Computed values

SnKP (space group P6_3mc, hexagonal)
functional: DFT (LDA)
directionally averaged hole effective mass (harmonic mean): 0.359 mₑ

Sn2Ge2TeSSe2 (space group Pm), 1 + 1 superlattice
functional: MS2
directionally averaged hole effective mass (harmonic mean): 0.511 mₑ

ZrSnGeSiO8 (space group Pm), 1 + 1 superlattice
functional: revPBE
directionally averaged hole effective mass (harmonic mean): 1.757 mₑ

ordered In0.75Al0.25P (space group Cm, monoclinic)
functional: revPBE
directionally averaged hole effective mass (harmonic mean): 0.192 mₑ

ZnMgIn2Si2N6 (space group P1, triclinic), superlattice period 2 + 2
functional: r²SCAN+D4
remark: doubtful
directionally averaged hole effective mass (harmonic mean): 0.954 mₑ

BaSrHfSnO6 (space group F-43m), 1 + 1 superlattice
functional: DFT-r2SCAN
remark: doubtful
directionally averaged hole effective mass (harmonic mean): 1.199 mₑ

Sn2ZnMgSe4 (space group Pm, monoclinic), superlattice period 1 + 1
functional: DFT-PBEsol
directionally averaged hole effective mass (harmonic mean): 0.482 mₑ

Mo2S2TeSe (space group R3m, rhombohedral), superlattice period 2 + 2
functional: PBE+D3(BJ)
remark: doubtful: the gap is so narrow that the bands may be inverted
directionally averaged hole effective mass (harmonic mean): 0.981 mₑ

Li2SrTa2O7 (space group I4/mmm)
functional: revPBE
directionally averaged hole effective mass (harmonic mean): 1.545 mₑ

GaAl2P3 (space group P3m1, trigonal)
functional: DFT-PBEsol
directionally averaged hole effective mass (harmonic mean): 0.285 mₑ

hexagonal Gd2O3 (space group P-3m1)
functional: DFT-PBE
directionally averaged hole effective mass (harmonic mean): 1.036 mₑ
maximum atom-resolved spin moment: 6.775 Bohr magnetons

CuBa2O2Br (space group R-3m, rhombohedral)
functional: MS2
remark: doubtful
directionally averaged hole effective mass (harmonic mean): 4.533 mₑ

CdZn3SeSTe2 (space group P3m1), 1 + 1 superlattice
functional: DFT-r2SCAN
remark: doubtful: the gap is so narrow that the bands may be inverted
directionally averaged hole effective mass (harmonic mean): 0.295 mₑ

ordered Zn0.5Hg0.5S (space group P3m1, trigonal)
functional: DFT-PBEsol
directionally averaged hole effective mass (harmonic mean): 0.186 mₑ

NaLiMgGeO4 (space group C2/m), 2 + 2 superlattice
functional: DFT-PBE
remark: doubtful
directionally averaged hole effective mass (harmonic mean): 1.171 mₑ

SnGeSi2O8 (space group Pm, monoclinic), superlattice period 1 + 1
functional: WC
directionally averaged hole effective mass (harmonic mean): 1.407 mₑ

Zn4TeSeS2 (space group Pm), 2 + 2 superlattice
functional: DFT (LDA)
directionally averaged hole effective mass (harmonic mean): 0.307 mₑ

chalcopyrite AlAgSe2
functional: DFT-PBEsol
directionally averaged hole effective mass (harmonic mean): 0.324 mₑ

rhombohedral AlLaO3
functional: BLYP
directionally averaged hole effective mass (harmonic mean): 1.671 mₑ

HgZnSiSe2S2 (space group P-4), 2 + 2 superlattice
functional: PBE+D3(BJ)+U
directionally averaged hole effective mass (harmonic mean): 0.581 mₑ

ZnCdSSe (space group P3m1, trigonal)
functional: DFT-PBEsol
directionally averaged hole effective mass (harmonic mean): 0.267 mₑ

Ga2InAlAs4 (space group P-4m2, tetragonal), superlattice period 1 + 1
functional: optB88-vdW
directionally averaged hole effective mass (harmonic mean): 0.071 mₑ

tetragonal BaO2 (space group I4/mmm, tetragonal)
functional: rSCAN
directionally averaged hole effective mass (harmonic mean): 2.907 mₑ

InGaAl2P4 (space group P-4m2), 2 + 2 superlattice
functional: DFT-PBE
directionally averaged hole effective mass (harmonic mean): 0.277 mₑ

ordered Mg0.5Cd0.5O (space group P-4m2, tetragonal)
functional: PBE+D3
directionally averaged hole effective mass (harmonic mean): 0.593 mₑ

cubic PbCsBr3 (space group Pm-3m, cubic)
functional: PBEsol+D3
directionally averaged hole effective mass (harmonic mean): 0.110 mₑ
experiment: PbCsBr3 (Pnma): hole mass = 0.24 m_e (single crystal, angle-resolved photoelectron spectroscopy)

BiLiO3 (space group R-3c, rhombohedral)
functional: DFT-PBE
remark: doubtful
directionally averaged hole effective mass (harmonic mean): 3.103 mₑ

GaBiSb2Se6 (space group P1), 1 + 1 superlattice
functional: DFT-PBE
directionally averaged hole effective mass (harmonic mean): 0.979 mₑ

MoSTe (space group R3m, rhombohedral)
functional: r²SCAN+rVV10
directionally averaged hole effective mass (harmonic mean): 0.947 mₑ
arithmetic mean of the Voigt and Reuss shear moduli: 33.20 GPa
E_Hill: 81.85 GPa
elastic modulus C11: 174.8 GPa
elastic modulus C12: 43.34 GPa
elastic modulus C13: 16.39 GPa

Ga3P2As (space group Cm, monoclinic)
functional: MS2
directionally averaged hole effective mass (harmonic mean): 0.235 mₑ

ordered Si0.5Ge0.5O2 (space group Pmma, orthorhombic), superlattice period 2 + 2
functional: GLLB-SC
remark: doubtful
directionally averaged hole effective mass (harmonic mean): 2.246 mₑ

BaSrO4 (space group Pmmn), 2 + 2 superlattice
functional: DFT-r2SCAN
remark: doubtful
directionally averaged hole effective mass (harmonic mean): 3.007 mₑ